orthorhombic La₄Co₃O₉ [Pnma] by DFT-HSE06 => calculated minimum direct band gap 3.28 eV
triclinic C₁₀H₁₀FeN₄O₁₀ [P1̄] by DFT-HSE06 => calculated minimum direct band gap 2.47 eV
cubic Cs₂NaAmBr₆ [Fm3̄m] by DFT-HSE06 => calculated minimum direct band gap 2.62 eV
cubic ordered Mg₀.₅Cd₀.₅Cr₂Se₄ [F4̄3m] by DFT-HSE06 => calculated minimum direct band gap 1.93 eV
YbCrO3 [Pnma] by DFT-HSE06 => calculated minimum direct band gap 3.58 eV
tetragonal Be₂Am₂GeO₇ [P4̄2₁m] by DFT-HSE06 => calculated minimum direct band gap 3.15 eV
monoclinic Hf₂CoRhSb₂ [Pm] by DFT-r2SCAN => calculated minimum direct band gap 1.05 eV, calculated E_g (with SOC) 0.94 eV
Sc3GaTe6 [Cmc21] by DFT-HSE06 => calculated minimum direct band gap 1.22 eV, calculated E_g (with SOC) 0.96 eV, calculated SOC-corrected minimum direct gap 1.12 eV
triclinic K₄(H₃PO₄)(HSO₄)₂(SO₄) [P1] by DFT-r2SCAN => calculated minimum direct band gap 6.19 eV
rhombohedral Tl₂SrO₂ [R3̄m] by DFT-HSE06 => calculated minimum direct band gap 2.62 eV, calculated E_g (with SOC) 2.33 eV, calculated SOC-corrected minimum direct gap 2.55 eV
monoclinic Cs₂Se₅ [C2/m] by DFT-HSE06 => calculated minimum direct band gap 1.65 eV, calculated E_g (with SOC) 1.60 eV
Rb2CrU3O12 [R-3m] by DFT-HSE06 => calculated minimum direct band gap 2.17 eV, calculated E_g (with SOC) 1.99 eV
wurtzite CuI [P63mc] by DFT-HSE06 => calculated minimum direct band gap 2.75 eV, calculated E_g (with SOC) 2.52 eV, calculated SOC-corrected minimum direct gap 2.52 eV [experiment: CuI (sphalerite, F-43m): band gap 2.95 eV (298 K, direct); CuI (zincblende, F-43m): band gap 3.1 eV]
Li2NpSnCl8 [P-1] by r2SCAN+rVV10 => calculated minimum direct band gap 1.18 eV, calculated E_g (with SOC) 1.19 eV
orthorhombic SrCaCoF₇ [Pnma] by DFT-HSE06 => calculated minimum direct band gap 4.34 eV
K2PbPaS4 [P2/m] by r2SCAN+rVV10 => calculated minimum direct band gap 0.67 eV, calculated E_g (with SOC) 0.52 eV
monoclinic Au₂SbS₂ [C2/m] by r2SCAN+rVV10 => calculated minimum direct band gap 1.23 eV, calculated E_g (with SOC) 0.70 eV
orthorhombic RbUIrO₆ [Imma] by DFT-HSE06 => calculated minimum direct band gap 1.15 eV
monoclinic NH₄NaNi₃(P₂O₇)₂·2H₂O [C2/c] by DFT-HSE06 => calculated minimum direct band gap 5.80 eV
rhombohedral Cu₄Sn₇S₁₆ [R3m] by DFT-HSE06 => calculated minimum direct band gap 0.82 eV, calculated E_g (with SOC) 0.73 eV, calculated SOC-corrected minimum direct gap 0.82 eV [experiment: Cu4Sn7S16 (rhombohedral, R-3m): band gap 0.63 eV (powder, 300 K, UV-Vis diffuse reflectance); Cu4Sn7S16 (trigonal, R-3m): band gap 0.8 eV]
orthorhombic NdYbS₃ [Cmcm] by DFT-HSE06 (remark: 4f levels left out) => calculated minimum direct band gap 1.78 eV
NaFePO4 [Pnma] by DFT-HSE06 => calculated minimum direct band gap 4.22 eV
triclinic CsGd(CO₃)₂ [P1̄] by DFT-r2SCAN => calculated minimum direct band gap 4.50 eV
monoclinic C₈H₂₂N₂O₇ [P2₁] by DFT-HSE06 => calculated minimum direct band gap 6.49 eV, calculated E_g (with SOC) 6.49 eV
trigonal Mn₂Sb₂O₇ [P3₁21] by DFT-HSE06 => calculated minimum direct band gap 2.22 eV, calculated E_g (with SOC) 1.87 eV
triclinic TlMo₂O₂Cl₇ [P1̄] by DFT-HSE06 => calculated minimum direct band gap 2.69 eV
monoclinic CsReBr₆ [C2/c] by DFT-HSE06 => calculated minimum direct band gap 0.54 eV
Rb2CuIrCl6 [P-3m1] by DFT-HSE06 => calculated minimum direct band gap 2.64 eV, calculated E_g (with SOC) 2.58 eV, calculated SOC-corrected minimum direct gap 2.71 eV
orthorhombic Mg₃SeS₂ [Immm] by GW (G₀W₀@r2SCAN) => calculated minimum direct band gap 4.22 eV, QP renormalization factor Z_VBM 0.80, Z factor at the conduction band edge 0.82, calculated E_g (with SOC) 4.17 eV, calculated SOC-corrected minimum direct gap 4.22 eV
PbCuF4 [I4/mcm] by DFT-HSE06 => calculated minimum direct band gap 4.25 eV, calculated E_g (with SOC) 4.10 eV
triclinic C₂₈H₃₄N₈O₄Se₂ [P1̄] by DFT-HSE06 => calculated minimum direct band gap 3.17 eV, calculated E_g (with SOC) 3.12 eV
trigonal TlGeAsO₆ [P312] by DFT-HSE06 => calculated minimum direct band gap 2.69 eV, calculated E_g (with SOC) 2.31 eV, calculated SOC-corrected minimum direct gap 2.71 eV